(111) Na2PdH6 surface [Fm-3m], 8.3 Å film; r2SCAN meta-GGA; calculated smallest direct gap 3.781 eV
Sn2S3 [P21/m], 2D sheet, 1 layer; r2SCAN+rVV10; calculated smallest direct gap 1.639 eV
(010) K2S2O5 surface [P21/m], 12.3 Å film; HSE06 hybrid DFT; calculated smallest direct gap 4.556 eV
(001) Fr4RbBr5 surface [Immm], 12.8 Å film; r2SCAN meta-GGA; calculated smallest direct gap 4.051 eV
(101) anatase TiO2 surface, 10.5 Å film; HSE12s; calculated smallest direct gap 5.025 eV [measured: bulk TiO2 (anatase, I41/amd): smallest direct gap = 3.98 eV (experiment quoted from earlier work)]
(100) Al3B2As5 surface [I-4m2], 3.7 Å film; r2SCAN meta-GGA; calculated smallest direct gap 1.654 eV
Sb2Se3 [P21/m], (010) surface, 6.0 Å film; HISS; calculated smallest direct gap 1.808 eV [measured: bulk Sb2Se3 (orthorhombic, Pnma): smallest direct gap = 1.17 eV (298 K)]
(010) MgCd2ZnO4 surface [C2/m], 6.3 Å film; r2SCAN meta-GGA; calculated smallest direct gap 0.557 eV
(010) InSeO3F surface [P-1], 12.4 Å film; r2SCAN meta-GGA; calculated smallest direct gap 3.714 eV
SrI2 [R-3m]; HSE06+D3; calculated smallest direct gap 4.968 eV; hole mass (harmonic mean over directions) 0.887 m_e
Cu2ZnSiSSe3 [Cm]; HSEsol; calculated smallest direct gap 1.695 eV
Mg2CdZn2S5 [I-4m2]; r2SCAN+D3(BJ)-ATM; calculated smallest direct gap 2.859 eV
(001) TlHfSe2Cl surface [P21/m], 8.5 Å film; r2SCAN+rVV10; calculated smallest direct gap 1.493 eV
(110) Tl4ZrTe4 surface [C2/m], 12.1 Å film; r2SCAN+rVV10; calculated smallest direct gap 1.045 eV
Sr2CeO4 [Pbam], (010) surface, 5.1 Å film; HSE06 hybrid DFT; calculated smallest direct gap 4.035 eV
KNa2P [Pmmn]; HSE12; calculated smallest direct gap 1.082 eV